compound; symmetry; case; theory; remark; result; experiment
trigonal ordered W0.25Mo0.75SSe0.5Te0.5; P3m1, No. 156; P3m1-type order, 0% pairs of dissimilar atoms; r2SCAN+D3(BJ); -; "lattice parameter along the a axis 3.283 angstrom; unit-cell parameter c 25.97 angstrom; ρ_calc 6.941 g/cm3; mean distance to the closest neighbouring atom 2.516 angstrom"; -
orthorhombic NbW2Pt2Al4; C222, No. 21; -; DFT (PBEsol); -; cell volume per atom 15.4 Å³/atom; -
monoclinic Cu2HgPbSe2Te2; C2, No. 5; -3% [001] uniaxial strain; DFT (PBEsol); -; cell volume per atom 27.4 Å³/atom; -
monoclinic Ta2Nb4As3Sb3; Cm, No. 8; -; r2SCAN meta-GGA; -; mean distance d_avg of the 6 nearest atoms from the Sb site 2.781 angstrom; -
B5N3As2; Cm; +1% biaxial strain in the (001) plane; GFN1-xTB (tight binding); -; "energy difference ΔE with respect to the unstrained lattice 2.829 meV atom⁻¹; mean biaxial stress (tension positive) 5.163 GPa"; -
monoclinic ordered Ga0.375Al0.625P0.125As0.875; Pm, No. 6; -; DFT-LDA; -; average electron effective mass 0.11 m₀; -
monoclinic AlB2N3; Cm, No. 8; -; DFT-LDA; -; average electron effective mass 0.96 m₀; -
trigonal ordered In0.875Ga0.125Se0.5S0.5; P3m1, No. 156; +0.75% [0001] uniaxial strain; HSE06+D3; -; cell volume per atom 28.1 Å³/atom; -
orthorhombic ordered Sc0.6In0.4N; Immm, No. 71; biaxial ε_∥ = -1.5%, (100) plane; DFT (PBEsol); doubtful; "mean clamped-ion dielectric constant 9.748; mean long-wavelength refractive index 3.122"; -
orthorhombic Sc2MnNi2; Immm, No. 71; -; SCAN; not the ground state; calculated E_gap 0.00 eV; -
orthorhombic WMoO5; Amm2, No. 38; pressurized to 2 GPa; PBEsol+DMFT; -; "max. long-lived d moment (PM state) 0.310 μ_B; max. d-shell μ_inst 1.657 μ_B; quasi-particle mass in units of the bare band mass 1.230"; -
rhombohedral ordered Ga0.6Al0.4P0.8As0.2; R3m, No. 160; biaxial ε_∥ = +0.5%, (0001) plane; r2SCAN meta-GGA; -; average electron effective mass 0.36 m₀; -
triclinic Rb2AuI3Br2; P-1, No. 2; -; r2SCAN meta-GGA; -; ΔH_f -1.14 eV per atom; -
tetragonal TaRh; P4/mmm, No. 123; -; BEEF-vdW; -; bulk modulus K 233 GPa; -
cubic Pb2NbIrO6; Fm-3m, No. 225; -; r2SCAN meta-GGA; -; cell volume per atom 13.0 Å³/atom; -
orthorhombic yttrium sulfide (Y2S3); Fddd, No. 70; biaxial ε_∥ = +2%, (001) plane; mBJ; -; calculated lowest direct bandgap 2.770 eV; unstrained Y2S3 (monoclinic, P21/m): band gap = 2.58 eV
orthorhombic Gd2NiZn3; Pmm2, No. 25; +0.75% [010] uniaxial strain; DFT (PBEsol); -; magnetic moment per atom 2.40 μB per atom; -
MnP-type PdGe; Pnma; -; mBEEF; -; cell volume per atom 15.8 Å³/atom; volume = 15.75 Å³/atom (diffraction)
tetragonal MnRh2In4; P4/mmm, No. 123; -; DFT (PBEsol); -; "S-wave velocity of the polycrystalline material 2.134 km/s; θ_D^el 271.4 K"; -
AgPtAu6; I4/mmm; -; r2SCAN meta-GGA; -; "ρ_calc 17.90 g/cm3; mean distance to the closest neighbouring atom 2.859 angstrom; lattice parameter along the a axis 4.169 angstrom; unit-cell parameter c 15.85 angstrom; mean distance d_avg of the 12 nearest atoms from the Ag site 2.882 angstrom"; -
hexagonal zinc selenide (ZnSe); P63mc, No. 186; input structure: variant 1 in space group P63mc; HSE06 hybrid DFT; doubtful: it includes the strain energy of another functional's geometry; ΔH_f -0.87 eV per atom; ZnSe (α, F-43m): formation enthalpy = -170.5 kJ/mol, or -0.8836 eV/atom (298.15 K, third-law evaluation, transpiration vapour pressure)
rhombohedral SnSi8C; R3m, No. 160; pressurized to 6 GPa; DFT (PBEsol); -; density of states within about 0.2 eV of the Fermi energy 0.181 states/eV per atom; -
monoclinic TiAlN2; Cm, No. 8; -; r2SCAN+rVV10; doubtful: it includes the strain energy of another functional's geometry; ΔH_f -1.62 eV per atom; -
tetragonal MgTiRh4Zn2; P4/mmm, No. 123; shear strain of +3.6% between the [100] and [001] directions; DFT (PBEsol); -; "density of states within about 0.2 eV of the Fermi energy 0.380 states/eV per atom; energy difference ΔE with respect to the unstrained lattice 5.741 meV atom⁻¹; τ 3.713 GPa"; -
In4Al2N3As3; P3m1; -; PET-MAD-S 1.6 (machine-learned potential); without LO-TO splitting; highest optical phonon frequency at Γ 748 1/cm; -
monoclinic Se3Te2; Cc, No. 9; biaxial ε_∥ = +1.2%, (001) plane; HSE06+D3(BJ); -; calculated lowest direct bandgap 1.675 eV; Te0.4Se0.6 (alloy, P3121): band gap = 1.25 eV (film, transmittance and reflectance)
orthorhombic Mn2FeCo; Amm2, No. 38; biaxial ε_∥ = +0.5%, (001) plane; DFT (PBEsol); -; calculated E_gap 0.00 eV; -
Heusler-type trimanganese silicide; -; -; DFT-LDA; doubtful: the cell isn't fully relaxed; cell volume per atom 10.3 Å³/atom; volume = 11.67 Å³/atom (diffraction)
Mg2PdAl; P4/mmm; -3.6% uniaxial strain along [100]; mBEEF; -; "density of states within about 0.2 eV of the Fermi energy 0.312 states/eV per atom; average Fermi velocity 9.670 10⁵ m/s; energy difference ΔE with respect to the unstrained lattice 1.429 meV atom⁻¹; uniaxial stress (+ tensile, − compressive) -0.846 GPa"; -
rhombohedral Ni2CoGaO6; R3, No. 146; biaxial ε_∥ = +3%, (0001) plane; DFT (PBEsol); -; magnetic moment per atom 0.20 μB per atom; -
trigonal silicon carbide (SiC); P3m1, No. 156; shear strain of +0.75% between the [11-20] and [0001] directions; SCAN0; -; calculated E_gap 3.58 eV; unstrained SiC (4H polytype, P63mc): band gap = 3.26 eV
orthorhombic chromium disilicide (CrSi2); Fddd, No. 70; -; DFT (PBEsol); -; "modulus of rigidity (Hill average) 146.9 GPa; aggregate Young's modulus Y (VRH) 357.6 GPa; Hill-averaged Poisson ratio 0.217; longitudinal sound speed in the polycrystalline material 8.866 km/s; S-wave velocity of the polycrystalline material 5.331 km/s; θ_D^el 775.9 K"; CrSi2 (P6222): shear modulus = 147 GPa, Young's modulus = 347 GPa, Poisson's ratio = 0.18, Debye temperature = 793 K (single crystal, from elastic constants, from the single-crystal elastic constants of Nakamura)